DFT results

crystal & symmetry & system & method & remark & result & observed \\
\hline
WC (tungsten monocarbide) & R3m, No. 160 & - & DFT-LDA & - & density of states within about 0.4 eV of the Fermi energy 0.410 states/eV per atom & - \\
CdPt2Sr2(100) surface & Immm, No. 71 & thickness t = 4.5 Å & r2SCAN meta-GGA & - & work function Φ 3.10 eV & - \\
ordered Mg0.5Zn0.5O & - & slab cut parallel to the (11-20) plane, ~8 Å slab cut parallel to the {110} planes of the cubic parent structure & PBE+D3(BJ) & - & computed electronic band gap 1.97 eV & - \\
chalcopyrite copper gallium ditelluride & - & - & DFT (PBE) & - & volume 28.2 Å³/atom & - \\
NbHfCN & R3m, No. 160 & neutral Hf vacancy, simulation box of 28 atoms & DFT (PBE) & - & density of states within about 0.4 eV of the Fermi energy 0.267 states/eV per atom & - \\
Mg3ZnIn2 & P-62m & (010) surface, 19.9 Å film & r2SCAN meta-GGA & - & surface energy σ 0.61 J m⁻² & - \\
BiSnSbTe4 & R-3m, No. 166 & - & rVV10 & doubtful: the gap is so narrow that the bands may be inverted & conduction-band effective mass 0.10 m₀ & - \\
rutile-type iridium(IV) oxide & - & neutral Ir vacancy, (001) biaxial strain ε = +0.75%, 24-atom cell, O-rich limit & SevenNet-l3i5 (machine-learned potential) & - & defect formation enthalpy ΔHf 0.80 eV & - \\
Ga2Al2PAs3 & P3m1 & neutral As vacancy (next to 1 Al and 3 Ga), 32-atom cell, from the pure elements & DFT (PBE) & - & defect formation enthalpy ΔHf 3.05 eV & - \\
GaAl2P3 & Imm2 & (010) surface, 17.4 Å film & PBE+D3(BJ) & - & E_vac − E_VBM 5.54 eV & - \\
AsSbSTe2(010) surface & C2/m, No. 12 & thickness t = 4.0 Å & DFT (PBE) & - & surface energy σ 0.07 J m⁻² & - \\
NbSe2 (niobium(IV) selenide) & P63/mmc, No. 194 & isolated sheet, 2L & DFT-LDA & - & work function Φ 5.83 eV & NbSe2 (P63/mmc): work function = 5.9 eV \\
InSe (indium(II) selenide) & R3m, No. 160 & isolated sheet, 1L & optB88-vdW & - & E_vac − E_VBM 6.24 eV & - \\
Bi2Sb4Te9 & P-3m1, No. 164 & - & r2SCAN+D3(BJ) & - & formation energy -0.18 eV per atom & - \\
Al2GaN3 & R3, No. 146 & neutral N vacancy (site 1 of 4), 48 atoms per supercell, pure elements as reference & DFT (PBE) & - & defect formation enthalpy ΔHf 6.11 eV & - \\
CdO & F-43m & (110) surface, 10.9 Å film & PBE+D3 & - & computed Eg (direct) 0.559 eV & bulk CdO (Fm-3m): smallest direct gap = 2.3 eV (approximate) \\
WMoO6 & P4mm & Cr substituting for Mo, 1 in 4 & WC & - & substitution energy E_sub 2.11 eV & - \\
CoFe4(110) surface & I4/m, No. 87 & thickness t = 4.4 Å & DFT (PBEsol) & - & work function Φ 4.16 eV & - \\
Al & Fm-3m & - & EAM (force field) & - & volume 16.6 Å³/atom & volume = 16.41 Å³/atom (diffraction) \\
LiGeSiN3 & Cm, No. 8 & - & PET-OMAD-S (machine-learned potential) & - & elastic Debye temperature θD 752.8 K & - \\
zinc-blende TiC & F-43m & - & DFT (PBE) & - & volume 13.2 Å³/atom & TiC (Fm-3m): volume = 10.13 Å³/atom (diffraction) \\
ZrSSe & Cm, No. 8 & isolated sheet, 1L & r2SCAN meta-GGA & doubtful: it includes the strain energy of another functional's geometry & formation energy -1.68 eV per atom & - \\
AlGa2PAs2(010) surface & Imm2, No. 44 & thickness t = 8.0 Å & DFT (PBEsol) & doubtful: it includes the strain energy of another functional's geometry & surface energy σ 0.77 J m⁻² & - \\
ordered Ta0.5Nb0.5N & P-6m2, No. 187 & Hf substituting for Nb, 1 of 9 replaced & DFT (PBE) & doubtful & density of states within about 0.4 eV of the Fermi energy 0.162 states/eV per atom & - \\
Ga2AlSc3N6 & C2/m, No. 12 & - & MACE-MPA-0 (machine-learned potential) & - & GH 108.0 GPa; Hill Young's modulus EH 269.2 GPa; ω_max(Γ) of the simulation cell 573.2 cm⁻¹; ΔH_mix relative to ScAlN2 (P4/mmm) and ScGaN2 (P4/mmm) -4.261 meV per atom & - \\
RhCoAl2 & P4/mmm & - & DFT (PBE) & - & density of states within about 0.2 eV of the Fermi energy 0.327 states/eV per atom; Fermi velocity averaged over the Fermi surface 3.794 10⁵ m/s; spin polarization near the Fermi level 29.22 %; highest spin moment of any atom 0.340 μ_B & - \\
Ga5InP5Sb & P3m1, No. 156 & neutral P-on-Ga antisite defect (site 4 of 5), simulation box of 36 atoms & DFT-LDA & - & mean outward displacement of first-shell atoms from the defect site 0.045 angstrom; greatest distance moved by any host atom 0.130 angstrom & - \\
B27 titanium monosilicide(010) surface & - & thickness t = 7.3 Å & PET-MAD-S 1.6 (machine-learned potential) & - & surface energy σ 2.05 J m⁻² & - \\
IrSi2 & Fm-3m, No. 225 & - & r2SCAN meta-GGA & - & computed electronic band gap 0.00 eV & - \\
GaRhNb2(110) surface & Pmmm, No. 47 & thickness t = 4.6 Å & DFT (PBEsol) & - & work function Φ 4.70 eV & - \\
Ba2PCl & R-3m, No. 166 & neutral Cl-on-P antisite defect, 28 atoms per supercell, pure elements as reference & PBEsol+D3 & doubtful: it includes the strain energy of another functional's geometry & defect formation enthalpy ΔHf -1.20 eV & - \\
BiScSb2Se3Te3 & Pm, No. 6 & - & revTPSS & doubtful & conduction-band effective mass 0.40 m₀ & - \\